First-principles data

## Cs5SeI3 (space group P63/mcm)
r2SCAN+rVV10 results
net moment: 0.00 μB per atom

## Pb2TiReO6 (space group Imma)
r2SCAN+U results
volume: 13.8 Å³ per atom

## SrFeScO$_{4}$ (space group Pmn2$_{1}$)
r2SCAN+U+rVV10 results
net moment: 0.00 μB per atom

## FeF$_{3}$ (space group P6/mmm)
r2SCAN+U results
volume: 15.6 Å³ per atom
measured: FeF3 (R-3c): volume = 12.98 Å³/atom (diffraction)

## Cs2Cd3S4 (space group Ibam), start: r²SCAN
G0W0@r2SCAN results
least direct gap by G0W0 from r2SCAN: 3.54 eV
excess of the least direct gap over the band gap by G0W0 from r2SCAN: 0.00 eV

## Zr$_{3}$Be$_{5}$Zn (space group R32)
r2SCAN results
net moment: 0.00 μB per atom

## CsBaYF$_{6}$ (space group R3)
HSE06 results
net moment: 0.00 μB per atom

## CoInCm2O6 (space group P21/c)
r2SCAN results
bulk modulus: 175 GPa

## NiSnF$_{6}$ (space group R$\bar{3}$)
r2SCAN+U results
net moment: 0.00 μB per atom

## NaNi$_{2}$BeAs (space group P4/nmm), anion: As
r2SCAN+rVV10 results
energy of hydrolysis to AsH3: -1.90 eV per H₂O

## Mg$_{2}$ZnN$_{2}$ (space group I4/mmm)
the RPA on the volume (on PBEsol's orbitals) results
volume by the RPA: 16.13 Å³ per atom

## RbNa$_{2}$AuSi$_{4}$ (space group Pmmn)
r2SCAN+rVV10 results
volume: 24.9 Å³ per atom

## vaterite CaCO$_{3}$ (Ama2 model)
HSE06 results
energy of formation: -2.30 eV per atom
measured: CaCO3 (R-3c): formation enthalpy = -1207.6 kJ/mol (298 K)

## AgBi$_{3}$Te$_{3}$S$_{2}$ (space group R3m)
PBE results
energy of formation: -0.23 eV per atom

## Cs$_{2}$SrCl$_{4}$ (space group I4/mmm)
r2SCAN+rVV10 results
net moment: 0.00 μB per atom

## ZnSc$_{2}$S$_{4}$ (space group Fd$\bar{3}$m), gap: HSE06, wavelength: 589, thickness: 500
r2SCAN+rVV10 with independent particles and HSE06's gap, at 589 nm results
refractive index at 589 nm: 2.74
birefringence at 589 nm: 0.000